Simulation summary

When unstrained Ti (P63/mmc) is measured, the volume is 17.64 Å³/atom (diffraction). We ran revTPSS on hcp titanium ((0001)-plane biaxial strain: +2.4%) and found that its volume is 17.4 Å^3/atom. When In3Al5Sb8 (Cm) (+2% biaxial strain in the (010) plane) is calculated with GGA-PBEsol, the volume is 31.9 Å^3/atom. Experiment gives MoB2 (P6/mmm) a volume of 8.14 Å³/atom (diffraction). When alpha-MoB2 (P6/mmm) is calculated with GGA-PBEsol, the volume is 8.6 Å^3/atom. We ran rev-vdW-DF2 on Mo4Se5S3 (Cm) (-1% uniaxial strain along [010]) and found that its volume is 19.5 Å^3/atom. When orthorhombic TmCoP (#62) is calculated with GGA-PBE, the volume is 15.3 Å^3/atom. As measured, WC (P-6m2) has a volume of 10.38 Å³/atom (diffraction). When hexagonal tungsten monocarbide (WC) (#186) is calculated with GGA-PBEsol, the volume is 12.4 Å^3/atom. When tetragonal Pb2HfSnO6 (#107) is calculated with GGA-PBEsol, the volume is 13.8 Å^3/atom. When unstrained Sb2SeTe2 (R-3m) is measured, the volume is 30.32 Å³/atom (302 K, diffraction). When rhombohedral Sb2SeTe2 (#160) ((0001)-plane biaxial strain: +1.6%) is calculated with PET-OMat-S+D3(BJ) (machine-learned potential), the volume is 30.1 Å^3/atom. When tetragonal Hf2ZrTiO8 (#111) is calculated with SevenNet-l3i5 (machine-learned potential), the volume is 11.0 Å^3/atom. Experiment gives MgTiO3 (R-3) a volume of 10.25 Å³/atom (diffraction). We ran GGA-PBE on rhombohedral magnesium titanium trioxide (MgTiO3) (#160) and found that its volume is 12.1 Å^3/atom. When Ga2SeS (P3m1) (+1% uniaxial strain along [11-20]) is calculated with PBE+D3(BJ), the volume is 23.2 Å^3/atom. When RuNiGeSi (Pm) (-1% biaxial strain in the (001) plane) is calculated with GGA-PBE, the volume is 13.5 Å^3/atom. We ran GGA-PBEsol on orthorhombic Rb2MoPAs (#71) and found that its volume is 28.3 Å^3/atom. When monoclinic NbTi5C2N2 (#5) ((001)-plane biaxial strain: -1%) is calculated with GFN1-xTB (tight binding), the volume is 10.5 Å^3/atom. We ran PET-OMat-S (machine-learned potential) on monoclinic CuGaSSe (#9) (at p = 8 GPa) and found that its volume is 18.9 Å^3/atom. When trigonal InAlNSb (#156) (+2% uniaxial deformation along [0001]) is calculated with r2SCAN+SOC, the volume is 21.8 Å^3/atom. Measurements on Ba2SiO4 (Pnma) at ambient pressure find a volume of 15.84 Å³/atom (diffraction). When β-K2SO4-type dibarium silicate (at p = 6 GPa) is calculated with r2SCAN+D3(BJ), the volume is 14.8 Å^3/atom. When monoclinic LuAlTa2O8 (#3) is calculated with MACE-MPA-0 (machine-learned potential), the volume is 11.6 Å^3/atom. When tetragonal ZrTiS4 (#115) is calculated with r²SCAN, the volume is 19.6 Å^3/atom. In experiments on OsAs2 (Pnnm), the volume is 16.66 Å³/atom (298 K, diffraction). We ran GGA-PBEsol on marcasite-type OsAs2 and found that its volume is 16.8 Å^3/atom. When Ba3Cd2Sb4 (C2/m) is measured, the volume is 34.31 Å³/atom (120 K, diffraction). We ran WC on monoclinic Ba3Cd2Sb4 (#12) and found that its volume is 33.9 Å^3/atom. We ran PET-MAD-S 1.6 (machine-learned potential) on monoclinic IrCS4 (#14) (-1.5% uniaxial deformation along [100]) and found that its volume is 17.9 Å^3/atom. We ran PET-OMAD-S+D3(BJ) (machine-learned potential) on Li2MgSb2O7 (I4/mmm) (at 9 GPa) and found that its volume is 10.1 Å^3/atom. When rhombohedral W3MoO12 (#148) is calculated with PET-OMAD-S (machine-learned potential), the volume is 13.7 Å^3/atom. When HfTiV2Si4 (Pm) is calculated with GGA-PBEsol, the volume is 14.3 Å^3/atom. When rhombohedral GeGa2Te4 (#166) (at p = 4.5 GPa) is calculated with r2SCAN+D3(BJ), the volume is 24.4 Å^3/atom. We ran GGA-PBEsol on hexagonal Nb2CO (#187) (at p = 15 GPa) and found that its volume is 10.5 Å^3/atom. We ran r²SCAN on trigonal Cd3Mg3S5Se (#156) and found that its volume is 24.6 Å^3/atom. As measured, BiVO4 (Pbcn) has a volume of 13.51 Å³/atom (diffraction). When orthorhombic bismuth vanadium tetraoxide (BiVO4) (#65) is calculated with PET-MAD-S 1.6 (machine-learned potential), the volume is 12.8 Å^3/atom. Experiment gives unstrained ZrO2 (P21/c) a volume of 11.72 Å³/atom (diffraction). We ran GGA-PBE on m-zirconium(IV) oxide ((001)-plane biaxial strain: -1.5%) and found that its volume is 11.8 Å^3/atom. When orthorhombic Hf3Zr4Pb (#25) is calculated with GGA-PBE, the volume is 23.2 Å^3/atom. When rhombohedral Ga5Al2P2As5 (#160) (+1.5% uniaxial deformation along [1-100]) is calculated with GGA-PBE, the volume is 23.0 Å^3/atom.